DFT results

Ag2CdSiSe2Te2 (Fmm2, orthorhombic) by SevenNet-0 (machine-learned potential) => V/N 29 Å^3/atom
YScAuAg (F-43m, cubic) by r2SCAN+D3(BJ)-ATM => V/N 21 Å^3/atom
FeCo6Pd2 (C2/m, monoclinic) by DFT-PBEsol => V/N 12 Å^3/atom
Nb2Mn3Al (P6_3/mmc, hexagonal) by PET-OMat-S (machine-learned potential) => V/N 14 Å^3/atom
Ca2Sn2SeS3 (I4/mmm, tetragonal) by B3PW91 => V/N 25 Å^3/atom
SnSi (Cm) by DFT-PBEsol => V/N 27 Å^3/atom
In3Te2 (C2/m, monoclinic) by MACE-MPA-0 (machine-learned potential) => V/N 32 Å^3/atom
InAl2N3 (Pmn2_1, orthorhombic) by PET-MAD-S 1.6+D3(BJ) (machine-learned potential) => V/N 12 Å^3/atom
YHOSe (P2_1/m, monoclinic) by MACE-MPA-0 (machine-learned potential) => V/N 17 Å^3/atom
ZrTi2MoZn2 (Cmmm) by DFT-HSE06 => V/N 17 Å^3/atom
InSnBi (F-43m, cubic) by PET-OMat-S (machine-learned potential) => V/N 35 Å^3/atom
AlTiTaO6 (P4_2nm, tetragonal) by SevenNet-0 (machine-learned potential) => V/N 11 Å^3/atom
rutile magnesium fluoride (P4_2/mnm, tetragonal) by DFT-r2SCAN => V/N 11 Å^3/atom; vs measured: volume = 10.73 Å³/atom (diffraction)
Pb3Sn2SeTe4 (I4/mmm) by DFT-HSE06 => V/N 33 Å^3/atom
perovskite lanthanum indate by DFT-PBEsol => V/N 14 Å^3/atom; vs measured: volume = 13.97 Å³/atom (295 K, diffraction)
RbCrSe2 (R3m) by PET-OMat-S (machine-learned potential) => V/N 25 Å^3/atom